InAl₅ (P4/mmm) by r2SCAN -> density of states within about 0.2 eV of the Fermi level 0.405 states/eV per atom, Drude plasma energy (mean over directions) 11.61 eV, Drude plasma energy (in the basal plane) 11.94 eV, Drude plasma energy (along c) 10.93 eV, resistivity times mean free path, ρλ (mean over directions) 5.682 10⁻¹⁶ Ω m², resistivity times mean free path, ρλ (in the basal plane) 5.374 10⁻¹⁶ Ω m²
SrNbP₂O₈ (C2/m) by HSE06 (remark: without LO-TO splitting) -> highest zone-center phonon frequency 1220 cm⁻¹
BeAg₂PbTe₄ (I4̄2m) by PET-OMAD-S (machine-learned potential) -> elastic constant C44 16.25 GPa, Poisson's ratio (Hill average) 0.391, longitudinal speed of sound in a polycrystal 2.989 km/s, transverse speed of sound in a polycrystal 1.265 km/s, elastic Debye temperature 136.7 K
Co₂PdNi₃As₃ (Amm2) by AM05 -> formation energy -0.29 eV per atom
Sr₄PbTeSe₄ (I4/m) by MACE-MPA-0 (machine-learned potential) -> elastic Debye temperature 232.7 K
Ta2Mo2S7Se (P3m1) by optB86b-vdW -> density of states within about 0.4 eV of the Fermi level 0.494 states/eV per atom
Mg₃CdZn₂O₆ (P3m1) by AM05+U -> mean electron effective mass 0.34 electron masses
TeO₂ (tellurium dioxide) (Fdd2), sheared by +4.5% between the [100] and [010] axes by r²SCANh -> theoretical smallest direct gap 5.022 eV [experiment: unstrained TeO2 (alpha-TeO2 (paratellurite), P41212): smallest direct gap 3.79 eV (powder, diffuse reflectance spectroscopy)]
La₄Se₃OAt₄ (Cm) by r²SCAN+D3(BJ) -> mean electron effective mass 1.57 electron masses
Ag3TiF7 (Cm) by r2SCAN -> lowest optical phonon at the zone centre (negative if imaginary) 34.00 cm⁻¹, mean electronic relative permittivity 3.365, long-wavelength refractive index (mean over directions) 1.834
SrLaAg₂As₂ (P3̄m1), same cell size and shape as SrLaAg₂Sb₂ by r²SCAN+SOC -> theoretical band gap 0.00 eV
MgY₂Rh₂ (Immm), external pressure of 6 GPa by LDA (VWN) -> density of states within about 0.2 eV of the Fermi level 0.519 states/eV per atom